First-principles data

At the GW (G₀W₀@PBE) level, tetragonal LaScAl2O6 (lanthanum scandium aluminum oxide) in P4/mmm shows a theoretical min. direct gap of 3.841 eV.

As measured, Al0.5In0.5P (alloy, F-43m) has a smallest direct gap of 2.61 eV (film, 6e+17 carriers per cm³, p-type cladding layer in laser structure, photoreflectance). According to HSE06, trigonal InAlP2 (indium aluminum phosphide) in P3m1 (in the InAlAs2 lattice) has a theoretical min. direct gap of 1.764 eV and a hole effective mass mh* harmonically averaged over directions of 0.277 m_e.

At the HSE06+D3(BJ) level, C20H28Cl2O4 in P21/c shows a theoretical min. direct gap of 5.157 eV, a polycrystalline shear modulus in the Voigt-Reuss-Hill approximation of 3.69 GPa, an E_VRH of 9.78 GPa and a ν_VRH of 0.323.

At the HSE06 level, LaAgSeSO8 in P3m1 (-1.2% biaxial strain in the (0001) plane) shows a theoretical min. direct gap of 4.985 eV, an energy relative to the unstrained structure of 1.650 meV atom⁻¹ and a mean in-plane normal stress in the tension-positive convention of -1.101 GPa.

At the WC level, monoclinic K2SnSeTe in P2_1/m shows a theoretical min. direct gap of 1.108 eV.

According to HSE06, CuAgHgSnTe4 in I-4 (+1.5% biaxial strain in the (001) plane) has a theoretical min. direct gap of 0.158 eV.

According to r2SCAN, orthorhombic Al8P5Sb3 in Amm2 has a theoretical min. direct gap of 1.044 eV.

According to HSE06, monoclinic RbAlP (rubidium aluminum phosphide) in C2/m (+1.6% axial strain along [010] at fixed cross-section) has a theoretical min. direct gap of 1.570 eV, a hole effective mass mh* harmonically averaged over directions of 0.466 m_e, an energy relative to the unstrained structure of 1.474 meV atom⁻¹ and a uniaxial stress (tension positive) of 1.150 GPa.

According to LDA, hexagonal YAuO2 (yttrium gold oxide) in P6_3/mmc has a theoretical min. direct gap of 2.584 eV.

At the TPSS level, monoclinic FeSeO in P2_1/c (biaxial ε∥ = +2.4%, (100) plane) shows a theoretical min. direct gap of 0.816 eV.

At the B3LYP level, trigonal Cs2PdTeO6 in P-3m1 shows a theoretical min. direct gap of 4.179 eV.

According to HSE06, tetragonal Li4Sr4Bi3Sb (lithium strontium bismuth antimonide) in I4mm has a theoretical min. direct gap of 1.197 eV and a hole effective mass mh* harmonically averaged over directions of 0.211 m_e.

At the HSE06@PBE level, ZnGaAlS4 in I-4 (+2.4% biaxial strain in the (001) plane, other dimensions held) shows a theoretical min. direct gap of 3.788 eV.

According to r²SCANh, orthorhombic Cd3HgS4 (cadmium mercury sulfide) in Amm2 has a theoretical min. direct gap of 1.560 eV.

At the rev-vdW-DF2 level, tetragonal C2HgN2 in I-42d (remark: doubtful: it relaxed to a cell whose proportions differ from the given one's by over 8%) shows a theoretical min. direct gap of 4.544 eV.

At the HSE06 level, monoclinic Ga7P6Sb in Cm shows a theoretical min. direct gap of 1.595 eV.

According to HSE06, rhombohedral BaLi4Sb2 (barium lithium antimonide) in R-3m has a theoretical min. direct gap of 1.734 eV.

As measured, Ag2CdSiS4 (Pmn21) has a band gap of 2.56 eV (powder, diffuse reflectance). At the vdW-DF-C09 level, wurtz-stannite Ag2CdSiS4 shows a theoretical min. direct gap of 1.149 eV.

According to LDA, monoclinic LiH3O2 in C2/m (biaxial ε∥ = -1.5%, (001) plane) has a theoretical min. direct gap of 5.078 eV.

At the HISS level, triclinic C8H16N2O8S2 in P-1 (under uniaxial strain of -1.5% in the [001] direction) shows a theoretical min. direct gap of 5.433 eV.

According to GW (G₀W₀@r²SCAN), orthorhombic Br (bromine) in Cmce has a theoretical min. direct gap of 3.196 eV.

At the TPSS level, Sn4CdS4Te in I4/m shows a theoretical min. direct gap of 0.725 eV.

According to r2SCAN, a 2D sheet of Bi2Sb2STe5 has a theoretical min. direct gap of 1.133 eV.

According to LDA, YLuLa2O6 in P-3m1 has a theoretical min. direct gap of 2.060 eV.